First-principles data

| Formula | Space group | Method | Result | measured |
|---|---|---|---|---|
| Ca2ZrF8 | I-42m | DFT-r2SCAN | bandgap pressure coefficient αP 40.6 meV/GPa; computed bandgap volume deformation potential αV -3.68 eV; computed volume deformation potential of the minimum direct band gap -3.68 eV; bulk modulus of elasticity 90.7 GPa | - |
| MnAl2O4 spinel | Fd-3m | r2SCAN+U | bandgap pressure coefficient αP 21.1 meV/GPa; computed bandgap volume deformation potential αV -4.20 eV; computed volume deformation potential of the minimum direct band gap -4.20 eV; volume dependence of the magnetic moment, ∂ln m/∂ln V 0.04; bulk modulus of elasticity 199 GPa | bulk modulus = 200 GPa (single crystal, Brillouin scattering) |
| NaAgF6 | R-3 | DFT-r2SCAN | bandgap pressure coefficient αP -44.3 meV/GPa; computed bandgap volume deformation potential αV 0.78 eV; computed volume deformation potential of the minimum direct band gap 0.93 eV; bulk modulus of elasticity 17.6 GPa | - |
| monoclinic AuYSrSe3 | P2_1/m, No. 11 | r2SCAN+rVV10 | bandgap pressure coefficient αP -37.0 meV/GPa; computed bandgap volume deformation potential αV 1.86 eV; computed volume deformation potential of the minimum direct band gap 1.86 eV; bulk modulus of elasticity 50.2 GPa | - |
| monoclinic palladium pyrophosphate | C2/c, No. 15 | DFT-r2SCAN | bandgap pressure coefficient αP 26.7 meV/GPa; computed bandgap volume deformation potential αV -1.39 eV; computed volume deformation potential of the minimum direct band gap -1.03 eV; bulk modulus of elasticity 52.1 GPa | - |
| rhombohedral TaInMg2O6 | R3, No. 146 | DFT-r2SCAN | bandgap pressure coefficient αP 19.1 meV/GPa; computed bandgap volume deformation potential αV -3.23 eV; computed volume deformation potential of the minimum direct band gap -3.51 eV; bulk modulus of elasticity 169 GPa | - |
| monoclinic Ca3SeO10Te2 | P2_1, No. 4 | DFT-r2SCAN | bandgap pressure coefficient αP -14.8 meV/GPa; computed bandgap volume deformation potential αV 0.63 eV; computed volume deformation potential of the minimum direct band gap 0.87 eV; bulk modulus of elasticity 42.6 GPa | - |
| triclinic Mn2CoSr4O9 | P1, No. 1 | r2SCAN+U | bandgap pressure coefficient αP 8.1 meV/GPa; computed bandgap volume deformation potential αV -0.95 eV; computed volume deformation potential of the minimum direct band gap -1.24 eV; volume dependence of the magnetic moment, ∂ln m/∂ln V 0.23; bulk modulus of elasticity 118 GPa | - |
| monoclinic potassium lutetium diphosphate | P2_1/c, No. 14 | DFT-r2SCAN | bandgap pressure coefficient αP 85.5 meV/GPa; computed bandgap volume deformation potential αV -3.03 eV; bulk modulus of elasticity 35.4 GPa | - |
| tetragonal Fe4Te3S | P4mm, No. 99 | r2SCAN+rVV10 | bandgap pressure coefficient αP -71.5 meV/GPa; computed bandgap volume deformation potential αV 1.68 eV; computed volume deformation potential of the minimum direct band gap 1.67 eV; volume dependence of the magnetic moment, ∂ln m/∂ln V 0.22; bulk modulus of elasticity 23.5 GPa | - |
| cubic In2BaO4 | Fd-3m, No. 227 | DFT-r2SCAN | bandgap pressure coefficient αP 39.5 meV/GPa; computed bandgap volume deformation potential αV -4.80 eV; computed volume deformation potential of the minimum direct band gap -5.28 eV; bulk modulus of elasticity 121 GPa | - |
| BiMnSe2Br | Pnma | r2SCAN+rVV10 | bandgap pressure coefficient αP 5.7 meV/GPa; computed bandgap volume deformation potential αV -0.23 eV; volume dependence of the magnetic moment, ∂ln m/∂ln V 0.12; bulk modulus of elasticity 40.2 GPa | - |